Q: What does r²SCAN+rVV10 give for NbO2I (Ama2)?
A: The incompressibility is 43 GPa.

Task: estimate the DFT (r2SCAN) result for NaAgZn4Sc2O8 (P-3m1).
Answer: incompressibility 134 GPa

Q: What does r²SCAN+U+rVV10 give for SrNiO3 (C2/m)?
A: The incompressibility is 130 GPa.

Task: estimate the DFT (r2SCAN) result for CaZr3N4 (Pm-3m).
Answer: incompressibility 229 GPa

Q: What does r²SCAN+U give for CrTaO4 (P2/m)?
A: The incompressibility is 166 GPa.
In experiments on CrTaO4 (alloy, P42/mnm), the bulk modulus is 181 GPa.

Q: What does DFT (r2SCAN) give for Ag3Zn2Ga (P-3m1)?
A: The incompressibility is 100 GPa.

Q: What does DFT (PBEsol) give for Mg2HfZr3N6 (C2/m)?
A: The incompressibility is 222 GPa.

Q: What does DFT (r2SCAN) give for ErCoGa (Pnma)?
A: The incompressibility is 86 GPa.

Q: What does DFT (PBEsol) give for ZnIn2Ga2O7 (P6_3mc)?
A: The incompressibility is 177 GPa.

Q: What does r²SCAN+rVV10 give for La3Pd7Au2 (P4/mmm)?
A: The incompressibility is 124 GPa.

Q: What does DFT (r2SCAN) give for Ba3RuH6O (P4/mbm)?
A: The incompressibility is 58 GPa.

Task: estimate the r²SCAN+rVV10 result for GeSb2 (P-3m1).
Answer: incompressibility 68 GPa

Q: What does DFT (r2SCAN) give for Sr5Bi3O12 (P-1)?
A: The incompressibility is 112 GPa.

Task: estimate the DFT (r2SCAN) result for CsDySb2Te5 (Pnma).
Answer: incompressibility 23 GPa

Q: What does DFT (PBEsol) give for InSn4 (P6/mmm)?
A: The incompressibility is 53 GPa.

Q: What does DFT (r2SCAN) give for Co2Al3 (I4/mmm)?
A: The incompressibility is 161 GPa.